[r2SCAN] RhLaGe (I41md, no. 109): average volume per atom = 22.6 A^3/atom
[r2SCAN] TaNb3Co2Si4 (C2): average volume per atom = 14.0 A^3/atom
[PBEsol] Ba3Pd2Ge4 (C2/m): average volume per atom = 26.2 A^3/atom
[HSE06] Cd2BaRb2Se2S2 (Cm, no. 8): average volume per atom = 33.1 A^3/atom
[MACE-MPA-0+D3(BJ) (machine-learned potential)] InGeTe (R-3m, no. 166): average volume per atom = 31.2 A^3/atom
[vdW-DF-C09] SrCaSO (I41md): average volume per atom = 20.3 A^3/atom
[LDA] Pd3Y2Mg (P4/mmm, no. 123): average volume per atom = 18.5 A^3/atom
[HSE06] InZn3Pt4Mg4 (P-43m, no. 215): average volume per atom = 19.4 A^3/atom
[PBEsol] ZrSrSe3 (Pnma, no. 62): average volume per atom = 24.9 A^3/atom
[HSE06] Cu8Rh (I4/mmm, no. 139): average volume per atom = 12.2 A^3/atom
[PBEsol] Ir4Fe5 (I4/mmm, no. 139): average volume per atom = 12.2 A^3/atom
[WC] KF (Pm-3m): average volume per atom = 16.2 A^3/atom; vs measured: KF (Fm-3m): volume 19.11 Å³/atom (diffraction)
[MACE-MPA-0 (machine-learned potential)] IrBaO5 (P-1, no. 2): average volume per atom = 15.4 A^3/atom
[PET-MAD-S 1.6 (machine-learned potential)] IrZrAs (P-62m, no. 189): average volume per atom = 16.6 A^3/atom
[PBEsol] Sc2O (P-3m1, no. 164): average volume per atom = 15.2 A^3/atom
[r2SCAN] Cu4SrBa3O6 (P1, no. 1): average volume per atom = 20.4 A^3/atom